Calculations on NiMoAl10 [P312] (-1% biaxial strain in the (0001) plane) with AM05 yield a cell volume per atom of 14.7 Å³ per atom.

With CHGNet 0.3.0+D3(BJ) (machine-learned potential), we obtain for As<sub>2</sub>Se<sub>3</sub> (arsenic selenide) [C2/m, #12] (-1% uniaxial deformation along [001]) (remark: doubtful: it relaxed to a cell whose proportions differ from the given one's by over 8%) a cell volume per atom of 22.8 Å³ per atom. In the lab, unstrained As2Se3 (C2/m) shows a volume of 23.13 Å³/atom (diffraction).

Calculations on hcp titanium with rev-vdW-DF2 yield a cell volume per atom of 17.0 Å³ per atom. Experiment gives it a volume of 17.66 Å³/atom (diffraction).

Calculations on LiBiCl<sub>4</sub> [C2/m, #12] with MACE-MPA-0+D3(BJ) (machine-learned potential) yield a cell volume per atom of 25.5 Å³ per atom.

Calculations on GeNb<sub>3</sub>C<sub>3</sub>Sn [Pm, #6] with PBEsol yield a cell volume per atom of 16.8 Å³ per atom.

Calculations on Ga2CS [R3m] with LDA (remark: doubtful) yield a cell volume per atom of 15.8 Å³ per atom.

With PBEsol, we obtain for In<sub>6</sub>PAs<sub>5</sub> [P3m1, #156] a cell volume per atom of 27.7 Å³ per atom.

With PBE, we obtain for Mg<sub>5</sub>S<sub>4</sub>Se [I4/mmm, #139] a cell volume per atom of 18.9 Å³ per atom.

With PBEsol, we obtain for MgZn3S4 [P3m1] (+0.75% biaxial strain in the (0001) plane) a cell volume per atom of 20.2 Å³ per atom.

Calculations on Ta<sub>4</sub>BC [I422, #97] with PBEsol yield a cell volume per atom of 13.0 Å³ per atom.

Calculations on C11b niobium disilicide [I4/mmm, #139] ((001) plane strained biaxially by -0.5%) with PET-OMat-S (machine-learned potential) yield a cell volume per atom of 14.8 Å³ per atom. Measurements on unstrained NbSi2 (P6222) find a volume of 14.60 Å³/atom (diffraction).

With r2SCAN, we obtain for SrCuSb [P6<sub>3</sub>/mmc, #194] ((0001) plane strained biaxially by +3%) a cell volume per atom of 27.2 Å³ per atom.

With PBE, we obtain for rock-salt hafnium carbide a cell volume per atom of 12.6 Å³ per atom.

With r2SCAN, we obtain for TaSiGe<sub>2</sub> [P-4m2, #115] a cell volume per atom of 23.2 Å³ per atom.

Calculations on CsPbBr2Cl [P4/mmm] (+1% biaxial strain in the (110) plane) with LDA yield a cell volume per atom of 37.3 Å³ per atom.

With EAM (force field), we obtain for FePd (iron palladium) [P6<sub>3</sub>/mmc, #194] a cell volume per atom of 13.3 Å³ per atom.